- ordered Mg₀.₅Zn₀.₅Al₂O₄ in F4̄3m, under biaxial strain of +2.4% in the (001) plane: MACE-MPA-0+D3(BJ) (machine-learned potential) strain energy per atom 8.524 meV per atom, direction-averaged in-plane stress σip (positive for tension) 5.778 GPa
- iron(II) bromide (FeBr₂), two-dimensional structure, under an in-plane biaxial strain of +2%: MACE-MPA-0 (machine-learned potential) strain energy per atom 4.196 meV per atom, mean normal membrane stress (tension positive) 0.779 N/m
- Ag2PbGeTe4 in Ama2: HSE06@PBE calculated E_gap 1.01 eV
- vanadium diselenide (VSe₂) in P3̄m1, sheared by +6.75% between the [112̄0] and [11̄00] axes: PBE+D3(BJ) DOS within ~0.4 eV of EF 0.645 states/eV per atom, maximum local spin moment 0.519 μB, stress in shear 3.783 GPa
- ordered Hf₀.₅Ti₀.₅N in C2/m: MACE-MPA-0 (machine-learned potential) (remark: without LO-TO splitting) maximum zone-center phonon frequency (no LO-TO splitting) 588 cm⁻¹
- ordered InP₀.₅As₀.₅ in P4̄m2, +2% biaxial strain parallel to (001), zero out-of-plane strain: PET-OMAD-S (machine-learned potential) strain energy per atom 8.151 meV per atom, direction-averaged in-plane stress σip (positive for tension) 2.354 GPa
- HfSSe, two-dimensional structure, under an in-plane biaxial strain of -0.5%: LDA lowest zone-center optical phonon frequency (negative if imaginary) 107.4 cm⁻¹
- BInN₂ in P3m1, lattice fixed to that of GaBN₂: PBEsol average distance from each atom to its closest neighbor 1.611 Å, average of the 4 shortest interatomic distances from the In site 1.952 Å
- Ge5SSe2Te2 in Cm, -4.5% biaxial strain in the (001) plane: PBEsol unit-cell edge length a 6.786 Å, length of lattice vector b 3.815 Å, lattice constant c 17.26 Å, density 6.049 g/cm³, average distance from each atom to its closest neighbor 2.660 Å, smallest first-neighbour distance of germanium 2.539 Å
- zinc gallate spinel: GFN1-xTB (tight binding) atomic volume 11.7 Å³ per atom
- Ge₂HfN₄O₂Si in P1: GLLB-SC hole effective mass (harmonic mean over directions) 4.193 m₀
- As₃SbTa₅ in Cm, under biaxial strain of +2% in the (001) plane: r2SCAN DOS within ~0.2 eV of EF 0.346 states/eV per atom
- InSbTe₃ in C2/m: r2SCAN+D3(BJ)-ATM DOS within ~0.2 eV of EF 0.294 states/eV per atom
- wurtzite CdS in P63mc, -1.6% biaxial strain in the (0001) plane: HSE06@PBE calculated smallest valence-to-conduction band gap at the same k-point 1.970 eV; vs measured: unstrained CdS (P63mc): band gap 2.42 eV
- Na5Cl3I2 in C2/m, +1% biaxial strain in the (001) plane: PBE unit-cell edge length a 14.24 Å, length of lattice vector b 4.327 Å, lattice constant c 10.51 Å, density 2.807 g/cm³, average distance from each atom to its closest neighbor 2.899 Å, smallest first-neighbour distance of sodium 2.783 Å
- PtFeCo3Ni3 in P4mm, -1.5% biaxial strain in the (001) plane: EAM (force field) atomic volume 11.2 Å³ per atom